Simulation summary

Formula & Space group & System & Theory & Remark & Result & observed \\
\hline
intermetallic LiCo$_2$Ni$_2$ & I4/mmm, tetragonal & elements: metals & r2SCAN & - & lowest formation energy of an A$_B$ + B$_A$ antisite defect pair -0.01 eV & - \\
Zn$_2$TeS & I$\bar{4}$2d, tetragonal & - & r2SCAN & - & magnetic moment 0.00 μB per atom & - \\
Ag$_7$Zr$_4$O$_{12}$ (silver zirconium oxide) & P31m, trigonal & - & r2SCAN & - & calculated density 5.84 g/cm³; atomisation energy per atom 5.27 eV per atom; DOS at E$_F$ 0.344 per eV per atom & - \\
intermetallic Co$_{18}$Ni$_{14}$IrCu$_7$ & R3m, rhombohedral & - & r2SCAN & - & volume 10.8 Å³ per atom & - \\
SrInNb$_2$O$_6$ (strontium indium niobium oxide) & Fm$\bar{3}$m, cubic & - & r2SCAN & - & magnetic moment 0.00 μB per atom & - \\
half-Heusler CoMnSb & F$\bar{4}$3m, cubic & (110) surface & r2SCAN & - & surface formation energy 1.40 J m⁻² & - \\
TiRe$_4$N$_3$ (titanium rhenium nitride) & P$\bar{6}$m2, hexagonal & - & r2SCAN & - & bulk elastic modulus 388 GPa & - \\
Al$_2$HfO$_5$ (aluminum hafnium oxide) & Cmcm, orthorhombic & neutral O vacancy & HSE06 & - & ΔM$_{tot}$ per vacancy 0.00 μ_B & - \\
ThTiO$_4$ (thorium titanium oxide) & I4$_1$/a, tetragonal & - & r2SCAN & - & magnetic moment 0.00 μB per atom & - \\
M-TaYO$_4$ & - & - & HSE06 & - & calculated band-gap energy 5.71 eV & optical gap 5.0 eV (single crystal, absorption edge from Tauc plots of polarized transmittance) \\
V$_8$Ge$_5$C$_4$ & P$\bar{6}$m2, hexagonal & - & r2SCAN & - & calculated band-gap energy 0.00 eV & - \\
Si$_3$Se$_2$S$_4$ & Ibam, orthorhombic & - & r²SCAN+rVV10 & - & magnetic moment 0.00 μB per atom & - \\
Mg$_2$Sn$_3$Se$_8$ (magnesium tin selenide) & P2/c, monoclinic & - & r²SCAN+rVV10 & - & volume 25.2 Å³ per atom & - \\
Pt3Al & I4/mcm & - & r2SCAN & - & bulk elastic modulus 240 GPa & - \\
Na$_7$Ir$_8$O$_{24}$ (sodium iridium oxide) & R3, rhombohedral & - & r2SCAN & the magnetic order is undecided & magnetic moment 0.03 μB per atom & - \\
CsAuSn$_{15}$Te$_{15}$ (cesium gold tin telluride) & P1, triclinic & - & r2SCAN & - & calculated minimum direct band gap 0.35 eV & - \\
Sn$_2$O$_5$S & P$\bar{4}$2$_1$c, tetragonal & interstitial H atom & the study of a defect (r²SCAN, against HSE06's band edges) & - & defect formation energy at mid-gap under the most favorable growth conditions 1.73 eV & - \\
RaBa$_4$O$_5$ (radium barium oxide) & P6$_3$/mmc, hexagonal & - & r²SCAN+rVV10 & - & calculated density 6.88 g/cm³; atomisation energy per atom 5.26 eV per atom & - \\
Ni6In4SnBi3 & R3m & - & r2SCAN & - & modulus of elasticity in shear 19 GPa; E-modulus 50 GPa & - \\
GeMo$_3$O$_8$ & P6$_3$mc, hexagonal & - & HSE06 & - & magnetic moment 0.00 μB per atom & - \\
Hf$_2$KGeTe$_2$ & P6$_3$/mmc, hexagonal & - & r²SCAN+rVV10 & - & volume 26.4 Å³ per atom & - \\
Al$_{39}$AsP$_{40}$ & Cm, monoclinic & - & r2SCAN & - & formation energy per atom -0.70 eV per atom & - \\
intermetallic FeCo$_5$Ga$_4$ & P4/mmm, tetragonal & - & r2SCAN & - & calculated density 8.98 g/cm³; energy above the lowest-energy combination of other phases 14 meV/atom; atomisation energy per atom 4.17 eV per atom; DOS at E$_F$ 0.26 per eV per atom & - \\
CoFe$_4$SiB$_2$ & I4/mcm, tetragonal & - & r2SCAN & - & volume 9.7 Å³ per atom & - \\
K$_2$CN$_2$ & C2/m, monoclinic & - & r2SCAN & - & bulk elastic modulus 34 GPa & - \\
GeV$_2$O$_7$ & Pa$\bar{3}$, cubic & - & r²SCAN+U & - & modulus of elasticity in shear 42 GPa; E-modulus 102 GPa & - \\
Ti4Fe7Si & P-3m1 & - & r2SCAN & - & calculated density 6.42 g/cm³; energy above the lowest-energy combination of other phases 18 meV/atom; atomisation energy per atom 5.00 eV per atom; DOS at E$_F$ 0.56 per eV per atom & - \\
FePt2Zn & I4/mmm & (112) surface & r2SCAN & - & work function 4.95 eV & - \\
CsPt2CuSi & I-4m2 & - & r2SCAN & - & magnetic moment 0.00 μB per atom & - \\
intermetallic CoNi$_{12}$Ga$_3$ & Im$\bar{3}$m, cubic & - & r2SCAN & - & magnetic moment 0.47 μB per atom & - \\
Al$_5$Ir$_3$Os$_6$FeTa$_2$ZrHf$_2$ & P1, triclinic & (1$\bar{2}$1) surface, NM calculation & r2SCAN & may be polar & surface formation energy 2.81 J m⁻² & - \\
YNbN$_2$ (yttrium niobium nitride) & Pnma, orthorhombic & - & r2SCAN & - & calculated band-gap energy 0.00 eV & - \\